First-principles data

WC predicts that Pd₃AgCu₂Sn₂ (space group Pm) (+1.6% biaxial strain in the (001) plane) has a calculated E_g of 0.00 eV.
GW (G0W0@PBE) gives SnGeSe₂ (space group Pmc2₁) a calculated E_g of 0.86 eV.
HSE06@PBE gives rock-salt LiCl (space group Fm-3m) a calculated E_g of 7.88 eV. As measured, it has a band gap of 9.5 eV (approximate, exciton absorption not clearly separated, optical absorption).
HSEsol gives SiGe (space group Pm) a calculated E_g of 0.86 eV. In experiments on Si0.5Ge0.5 (alloy, amorphous), the optical gap is 1.43 eV (film, hydrogenated a-Si,Ge:H, about 50 at.% Ge, magnetron sputtered, Tauc plot).
r2SCAN predicts that La2SSe2 (space group P-6m2) (-2.4% biaxial strain in the (10-10) plane) has a calculated E_g of 1.51 eV.
HSE06@PBE gives inverse perovskite LiBaF₃ a calculated E_g of 8.90 eV. In experiments on LiBaF3 (Pm-3m), the band gap is 9.8 eV.
PBE0+D3(BJ) gives MgZn3O4 (space group P3m1) (+2.4% biaxial strain in the (0001) plane) a calculated E_g of 3.51 eV. Experiment gives Mg0.25Zn0.75O (alloy, wurtzite, P63mc) a band gap of 3.8 eV (film, 300 K, optical absorption).
SCAN gives CdS (space group P6₃mc) (on the lattice of CdSe) a calculated E_g of 1.22 eV. Measurements on unstrained CdS (P63mc) find a band gap of 2.42 eV (bulk).
HSE03 gives an atomically thin sheet of CaH₄CdO₄ a calculated E_g of 4.07 eV.
HSE06@PBE predicts that HfZrO4 (space group Cmmm) has a calculated E_g of 5.67 eV.
HSE06 gives TiVO₄ (space group I-4m2) (+3.6% uniaxial strain along [001]) a calculated E_g of 0.00 eV.
PBEsol predicts that YCuOS (space group Pmm2) (at 10 GPa) has a calculated E_g of 0.00 eV.
RPBE gives Mg₂Cd₄ZnS₇ (space group R-3m) (+1% biaxial strain in the (0001) plane) a calculated E_g of 0.70 eV.
PBE gives CuNiAuZn (space group F-43m) a calculated E_g of 0.00 eV.
MS2 gives MgCd (space group P3m1) (+4.5% biaxial strain in the (0001) plane) a calculated E_g of 0.00 eV.
HSE06 gives BaSrHfZrO₆ (space group F-43m) a calculated E_g of 5.01 eV.
HSE06@PBE gives Mg₂STe (space group P4/mmm) (at 4 GPa) a calculated E_g of 1.79 eV.
LDA gives tetragonal GeO₂ a calculated E_g of 1.49 eV. Measurements on GeO2 (P42/mnm) find a band gap of 4.6 eV (rutile).
HSE06 gives a sheet of Sb (remark: doubtful: the k-points may have missed a band edge, or a crossing of bands) a calculated E_g of 0.32 eV.
PW91 predicts that LaInSc₂O₆ (space group R3) (on the lattice of LaYSc2O6) has a calculated E_g of 3.06 eV.
HSE06@PBE gives InGaAlP₃ (space group Imm2) a calculated E_g of 2.25 eV.
r2SCAN predicts that Mo₃VS₈ (space group Imm2) (+4.5% shear strain between [100] and [001]) has a calculated E_g of 0.00 eV.
PBEsol gives HfW2TiO8 (space group P2/m) a calculated E_g of 0.00 eV.
HSE06+D3(BJ)-ATM gives CuGaSSe (space group Cc) (+0.75% biaxial strain in the (001) plane) a calculated E_g of 1.50 eV. In experiments on unstrained CuGaSSe (I-42d), the optical gap is 1.92 eV (absorption).